Formula; Symmetry; Case; observed; Theory; Remark; Result
Hf₂TiNbN₄; No. 47; -; -; AM05; -; DOS within ~0.2 eV of EF 0.380 states/eV per atom
MnFeCo₃Ni₃; No. 47; -; -; GGA-PBE; -; "DOS within ~0.2 eV of EF 1.128 states/eV per atom; spin polarization ratio near the Fermi energy 9.85 %; maximum site-projected spin moment 2.661 μB"
TaZrCN; No. 160; in the TaNbCN lattice; -; GGA-PBEsol; -; "DOS within ~0.2 eV of EF 0.281 states/eV per atom; average Fermi velocity 8.032 10⁵ m/s"
VO₂(R); -; -; -; GGA-PBE; -; "DOS within ~0.2 eV of EF 0.485 states/eV per atom; spin polarization ratio near the Fermi energy 90.38 %; maximum site-projected spin moment 0.911 μB"
TaMoCN; No. 160; -; -; GGA-PBEsol; -; "DOS within ~0.2 eV of EF 0.350 states/eV per atom; average Fermi velocity 5.765 10⁵ m/s"
FePtCdPb; No. 99; -; -; WC; -; "DOS within ~0.2 eV of EF 0.982 states/eV per atom; average Fermi velocity 2.676 10⁵ m/s; spin polarization ratio near the Fermi energy -67.67 %; maximum site-projected spin moment 2.698 μB"
Sn2GePb; Pmm2; +3.6% shear strain between [010] and [001]; -; GGA-PBEsol; -; "DOS within ~0.2 eV of EF 0.149 states/eV per atom; energy difference ΔE with respect to the unstrained lattice 3.549 meV per atom; shear stress σs 0.896 GPa"
Cu₃PSb; No. 25; -; -; WC; doubtful; DOS within ~0.2 eV of EF 0.345 states/eV per atom
TiSe2; P-3m1; on the lattice of SnSe2; -; PBE+D3(BJ); doubtful; DOS within ~0.2 eV of EF 0.303 states/eV per atom
Fe3Sn; P63/mmc; spins ferromagnetic; Fe3Sn (P63/mmc): ordered moment = 2.2 μB (for Fe, saturation magnetisation); LDA; -; "DOS within ~0.2 eV of EF 0.706 states/eV per atom; spin polarization ratio near the Fermi energy -15.63 %; maximum site-projected spin moment 2.207 μB"
Ni2MnGa; Fm-3m; -; ordered moment = 2.74 μB (L2_1, for Mn, extrapolated to 0 K, polarised neutron scattering); GGA-PBE; -; "DOS within ~0.2 eV of EF 0.663 states/eV per atom; average Fermi velocity 4.364 10⁵ m/s; spin polarization ratio near the Fermi energy -34.91 %; maximum site-projected spin moment 3.589 μB"
IrCu; No. 187; -2.25% [11̄00] uniaxial strain; -; LDA; -; "DOS within ~0.2 eV of EF 1.162 states/eV per atom; average Fermi velocity 3.129 10⁵ m/s"
V₂N; No. 141; in the Mo₂N lattice; -; PW91; -; DOS within ~0.2 eV of EF 1.050 states/eV per atom
SnGeO₂S₂; No. 65; in the PbGeO₂S₂ lattice; -; GGA-PBE; -; DOS within ~0.2 eV of EF 0.393 states/eV per atom
KCuVN₂; No. 115; -2% [110] uniaxial strain; -; GGA-PBE; -; "DOS within ~0.2 eV of EF 0.344 states/eV per atom; spin polarization ratio near the Fermi energy 47.90 %; maximum site-projected spin moment 0.853 μB"
TaMo; No. 65; +0.75% (100) biaxial strain; -; r²SCAN; -; "DOS within ~0.2 eV of EF 0.721 states/eV per atom; average Fermi velocity 6.542 10⁵ m/s"